the (110) LaRuGa3 surface in Pm-3m, #221 was studied in r2SCAN+rVV10, where its surface formation energy equals 1.52 J/m2.

Within r2SCAN, ScZn11Al in Imm2, #44 is found to have a crystallographic density Dx of 6.81 g/cm³, an energy relative to competing phases of -1 meV atom⁻¹, a cohesive energy (E_coh) of 1.99 eV/atom and a DOS at EF of 0.23 per eV per atom.

Ti47CrIn16 in Cm, #8 was studied in r2SCAN, where its max. atomic moment equals 3.37 Bohr magnetons, its magnetization equals 0.02 T, its absolute spin polarisation at the Fermi level equals 1 % and its energy gain of the FM state over the most stable alternative spin configuration equals 177 meV per magnetic atom.

the (010) Ba2La2O5 surface in Pbam, #55 was studied in r2SCAN (remark: on (010), next to Ba, La and O), where its r2SCAN activation energy for H2 dissociation from the gas phase equals 0.15 eV, its dissociation barrier of adsorbed H2 (r2SCAN) equals 0.24 eV, its ETS(H2 dissociation, r²SCAN) equals 0.15 eV and its energy of dissociatively adsorbed H2 with adjacent fragments, using the r²SCAN functional equals 0.02 eV.

Na2BeSnS4 in I-4, #82 was studied in r2SCAN, where its formation enthalpy equals -1.05 eV/atom.

Within HSE06+D3, CdIn2SnAs4 in I-42m, #121 is found to have a net magnetic moment μ of 0.00 μ_B/atom.

Li5Ni7O12 in P1 was studied in r2SCAN, where its shear modulus μ equals 78 GPa and its elastic modulus equals 198 GPa.

Within band alignment in G0W0 (on r2SCAN's bands), the (010) wurtz-stannite Ag2CdSiS4 surface is found to have an IP (G0W0) of 6.53 eV, a G0W0 electron affinity of 4.17 eV, a height of the G0W0 conduction band minimum above the proton reduction level at pH 7 of -0.14 eV, an O₂/H₂O redox energy at pH 7 relative to the G0W0 quasiparticle VBM of 1.28 eV and a min(HER margin, OER margin) at pH = 7 (G0W0, lowest-energy facet) of -0.14 eV.

Within r2SCAN, V2WCr in Fm-3m, #225 is found to have a net magnetic moment μ of 0.00 μ_B/atom.

Ca5SeS4 in I4/mmm, #139 was studied in r2SCAN, where its atomic volume equals 23.7 Å³ per atom.

Sc3AlC2 in P63/mmc, #194 was studied in r2SCAN, where its atomic volume equals 16.4 Å³ per atom.

The (10-10) surface of Pt2Au in P-3m1 was studied in RPBE, where its surface formation energy equals 1.08 J/m2.

In experiments on Pd16S7 (I-43m), the formation enthalpy is -579 kJ/mol (give or take 0.016, at 298 K, by high-temperature mixing calorimetry). Within r2SCAN, vasilite (Pd16S7) is found to have a formation enthalpy of -0.32 eV/atom.

Cd8Zn23CoTe32 in P-42m, #111 was studied in PBEsol, where its crystallographic density Dx equals 5.80 g/cm³ and its energy relative to competing phases equals 29 meV atom⁻¹.

Within r2SCAN+U, the (110) double perovskite barium manganese tungstate surface is found to have a surface formation energy of 0.99 J/m2.

Ce2AlGe6 in C2/m, #12 was studied in r2SCAN, where its crystallographic density Dx equals 6.43 g/cm³, its energy relative to competing phases equals -2 meV atom⁻¹, its cohesive energy (E_coh) equals 4.36 eV/atom and its DOS at EF equals 0.31 per eV per atom.

Interstitial Cd in Ag2SnTe2S in Cmc21 was studied in r2SCAN+rVV10, against HSE06's band edges, where its defect donor level below the conduction band edge equals 0.20 eV and its depth of the deepest CTL from the closest band edge equals 0.20 eV.

Within r2SCAN+rVV10, samarium sesquitelluride in Pnma, #62 is found to have an atomic volume of 31.4 Å³ per atom.

the (210) Mg2Ir5SiB2 surface in P4/mbm, #127 was studied in r2SCAN, where its surface formation energy equals 2.34 J/m2.

manganese tetraphosphide in C2/c, #15 was studied in r2SCAN (remark: the magnetic order is undecided), where its max. atomic moment equals 1.21 Bohr magnetons, its magnetization equals 0.00 T, its absolute spin polarisation at the Fermi level equals 0.00 % and its energy gain of the FM state over the most stable alternative spin configuration equals -4 meV per magnetic atom.

Within HSE06, Li2MnN2 in P-3m1, #164 is found to have a computed band gap of 2.08 eV.

Mg3CdO4 in P-43m was studied in r2SCAN+rVV10, where its depth of the hole polaron level equals 0.96 eV and its self-trapping energy EST of a hole equals 0.36 eV.

Within r2SCAN, the (110) Y(TeO3)F surface in P21/m, #11 is found to have a surface formation energy of 0.65 J/m2.

Within HSE06, Zn3TeSe2 in Cc, #9 is found to have a computed minimum direct band gap of 2.28 eV and a computed energy gap including spin-orbit interaction of 2.09 eV.

Within r2SCAN, the (102) MgPd2Al surface in P4/mmm, #123 is found to have a surface formation energy of 1.31 J/m2.

Within r2SCAN, CdSc2S4 in Fd-3m is found to have a formation enthalpy of -1.83 eV/atom.

SrNi2Ge in P63/mmc was studied in r2SCAN, where its shear modulus μ equals 36 GPa and its elastic modulus equals 94 GPa.

Within PBEsol, Ba7ScW8O32 in P1 is found to have a crystallographic density Dx of 6.58 g/cm³ and an energy relative to competing phases of 61 meV atom⁻¹.

A neutral N vacancy in TiNb2N in P4/nmm was studied in r2SCAN, where its vacancy-induced change in total magnetic moment equals 0.00 Bohr magnetons.

Pt5ZnAs in P4/mmm, #123 was studied in r2SCAN+rVV10, where its net magnetic moment μ equals 0.00 μ_B/atom.

Pd2Se3 in Pmmn, #59 was studied in r2SCAN, where its r2SCAN-calculated ε_inf equals 11.19.

Within r2SCANh, La8Ag7AuO16 in P-1, #2 is found to have a computed band gap of 4.02 eV.